{"compound": "RbKAu2SeS", "space_group": "Amm2, orthorhombic", "method": "TPSSh", "theoretical smallest direct gap [eV]": 2.900}
{"compound": "SiGe", "space_group": "P-6m2", "method": "evGW0@PBEsol", "theoretical smallest direct gap [eV]": 1.169}
{"compound": "potassium lanthanum strontium fluoride KLaSrF6", "space_group": "P3, trigonal", "method": "RS-DDH", "theoretical smallest direct gap [eV]": 11.83}
{"compound": "potassium silver yttrium iodide K2AgYI6", "space_group": "R3, rhombohedral", "method": "DD-RSH-CAM", "theoretical smallest direct gap [eV]": 5.014}
{"compound": "lithium cadmium iodide Li2CdI4", "space_group": "P-42m, tetragonal", "system": "-1.2% (001) biaxial strain", "method": "B1WC", "theoretical smallest direct gap [eV]": 3.562}
{"compound": "InGa2BP4", "space_group": "R3m, rhombohedral", "method": "DFT-PBEsol", "remark": "doubtful: the gap is so narrow that the bands may be crossed or inverted", "theoretical smallest direct gap [eV]": 0.096}
{"compound": "LaTlSSe", "space_group": "P-6m2, hexagonal", "method": "B1WC", "theoretical smallest direct gap [eV]": 3.105}
{"compound": "gold niobium telluride Au3NbTe4", "space_group": "P-43m, cubic", "method": "hybrid DFT (HSE06)", "theoretical smallest direct gap [eV]": 1.705}
{"compound": "InGaPAs", "space_group": "Pmm2, orthorhombic", "method": "DFT (LDA)", "theoretical smallest direct gap [eV]": 0.313}
{"compound": "Be2CdZnSe4", "space_group": "P3m1", "method": "AM05", "theoretical smallest direct gap [eV]": 1.288}
{"compound": "LiAgPb2I6", "space_group": "R3", "method": "SCAN", "theoretical smallest direct gap [eV]": 2.644}
{"compound": "Pt2Cu2AsPS4", "space_group": "Cm, monoclinic", "system": "under 4 GPa pressure", "method": "hybrid DFT (HSE06)", "theoretical smallest direct gap [eV]": 1.343}
{"compound": "α-Ga4GeO8", "method": "r2SCANh", "theoretical smallest direct gap [eV]": 4.013}
{"compound": "barium zinc hydride Ba2ZnH6", "space_group": "P-3m1, trigonal", "system": "+2.4% (0001) biaxial strain", "method": "DSH", "theoretical smallest direct gap [eV]": 3.270}
{"compound": "Fr2SnCl4", "space_group": "I4/mmm", "method": "hybrid DFT (HSE06)", "theoretical smallest direct gap [eV]": 2.121}
{"compound": "Ca2BiSbO6", "space_group": "R-3, rhombohedral", "system": "keeping the Ba2BiSbO6 lattice", "method": "DD-RSH-CAM", "theoretical smallest direct gap [eV]": 4.726}
{"compound": "sodium lutetium ruthenium hydride NaLuRuH6", "space_group": "F-43m, cubic", "system": "+2.25% shear, axes [110] and [001]", "method": "HISS+SOC", "theoretical smallest direct gap [eV]": 4.735}
{"compound": "Sr2OIBr", "space_group": "Ima2, orthorhombic", "system": "+1.5% (100) biaxial strain", "method": "r2SCANh", "theoretical smallest direct gap [eV]": 4.656, "energy relative to the unstrained cell [meV/atom]": 1.630, "mean in-plane stress, positive in tension [GPa]": 0.554}
{"compound": "Al4PAs2Sb", "space_group": "Pmm2, orthorhombic", "method": "MS1", "theoretical smallest direct gap [eV]": 1.212}
{"compound": "CdZn3O4", "space_group": "P-43m", "method": "r2SCANh", "theoretical smallest direct gap [eV]": 1.581, "experiment": "CdZn3O4 (alloy, P63mc): band gap = 2.46 eV (film, near-band-edge luminescence)"}
{"compound": "chalcopyrite ZnSiP2", "space_group": "I-42d", "method": "hybrid DFT (HSE06)", "theoretical smallest direct gap [eV]": 1.979, "experiment": "smallest direct gap = 2.96 eV (298 K)"}
{"compound": "indium aluminum phosphide InAlP2", "space_group": "P-4m2, tetragonal", "system": "+1% (001) biaxial strain", "method": "evGW0@PBEsol", "theoretical smallest direct gap [eV]": 2.405, "experiment": "Al0.5In0.5P (alloy, F-43m): smallest direct gap = 2.69 eV (film, 5 K)"}
{"compound": "K2TiO3", "space_group": "Imm2", "method": "revM06", "theoretical smallest direct gap [eV]": 7.066}
{"compound": "AgGeSeF", "space_group": "P4/nmm, tetragonal", "method": "DFT (LDA)", "theoretical smallest direct gap [eV]": 1.223}
{"compound": "scandium tantalum oxide ScTaO4", "space_group": "C2/c, monoclinic", "method": "HSE03", "theoretical smallest direct gap [eV]": 5.334}
{"compound": "hafnium nitride Hf3N4", "space_group": "R-3m, rhombohedral", "method": "DFT (r2SCAN)", "theoretical smallest direct gap [eV]": 1.907, "experiment": "Hf3N4 (cubic (c-Hf3N4), I-43d): band gap = 1.8 eV"}
{"compound": "magnesium mercury zinc telluride MgHgZn3Te5", "space_group": "R3m, rhombohedral", "method": "hybrid DFT (HSE06)", "theoretical smallest direct gap [eV]": 1.307}
{"compound": "Sc2SeTe2", "space_group": "R-3m, rhombohedral", "system": "+2.25% shear, axes [1-100] and [11-20]", "method": "r2SCAN+rVV10", "theoretical smallest direct gap [eV]": 1.162}
{"compound": "BeAl2Te3Se", "space_group": "P1, triclinic", "system": "-1.5% [100] uniaxial strain", "method": "GLLB-SC", "theoretical smallest direct gap [eV]": 2.951}
{"compound": "TaPO5", "space_group": "P4/nmm, tetragonal", "method": "HSE12s", "theoretical smallest direct gap [eV]": 6.171}
{"compound": "CB4Cl6O", "space_group": "R3m, rhombohedral", "system": "under 4.5 GPa pressure", "method": "DFT (LDA)", "theoretical smallest direct gap [eV]": 3.623}
{"compound": "cesium bismuth sulfide CsBiS2", "space_group": "R-3m, rhombohedral", "method": "rSCAN", "theoretical smallest direct gap [eV]": 1.940, "experiment": "CsBiS2 (β, CsSbS2 type, P21/c): band gap = 1.43 eV"}